Simulation summary

With OFR2, we obtain for CrTi2MoN4 (P3m1) (remark: doubtful: the average over energy may be far from the value at the Fermi level itself, and can even change the other way) a density of states within about 0.2 eV of the Fermi level of 0.636 states/eV per atom.
With HISS, we obtain for a sheet of Mg2MnCl6 (C2/m) (2 layers) an electron affinity of 2.5 eV.
With DFT-r2SCAN, we obtain for the CaAg2Ge2 (100) surface (I4/mmm) (slab thickness = 4.3 Å) a calculated band gap of 0.0 eV.
Calculations on a neutral Cu-site vacancy (V_Cu) (site 3 of 3) in Mg2ScCu9 (C2/m) (cell size N_atoms = 36) with DFT-r2SCAN yield a density of states within about 0.4 eV of the Fermi level of 0.445 states/eV per atom.
Calculations on the Pd2Ni6N (111) surface (Fm-3m) (slab thickness = 12.7 Å) with BLYP yield a work function of 4.6 eV.
Experiment gives Cd0.6Mg0.4Te (alloy, F-43m) a band gap of 2.35 eV (film, 5 K). Calculations on Mg2Cd3Te5 (Imm2) with DFT-HSE06 yield a calculated smallest direct gap of 2.145 eV.
With r2SCAN+D4, we obtain for the Cs2BaI4 (010) surface (C2/m) (slab thickness = 10.2 Å) a calculated band gap of 4.1 eV.
With r2SCAN+D3(BJ), we obtain for Se-site I (I_Se) (site 1 of 2) in Hf5S6Se4 (C2/m) (substituted fraction x = 1/12) a lattice constant a of 13.74 Å, a lattice constant b of 3.681 Å, a lattice constant c of 14.21 Å, a mean distance from the doped site to its 3 nearest neighbours of 2.974 Å and a change in volume per atom of 0.987 %.
With DFT-HSE06, we obtain for SiC2N4 (Pn-3m) a lattice constant a of 6.636 Å, a density of 1.229 g/cm³, a mean distance to the nearest neighbour of 1.267 Å and a mean distance from Si to its 4 nearest neighbours of 1.674 Å.
With DFT (LDA), we obtain for the Hf3ZrC2N2 (010) surface (C2/m) (slab thickness = 8.1 Å) a work function of 3.2 eV.
Calculations on Cd2Zn8Se3S5Te2 (C2) with Stillinger-Weber (force field) yield a bulk modulus of 78 GPa.
With DFT-HSE06, we obtain for MgP4 (P21/c) a calculated widest gap near the Fermi level of 1.182 eV and a calculated gap between filled and empty levels of 1.182 eV.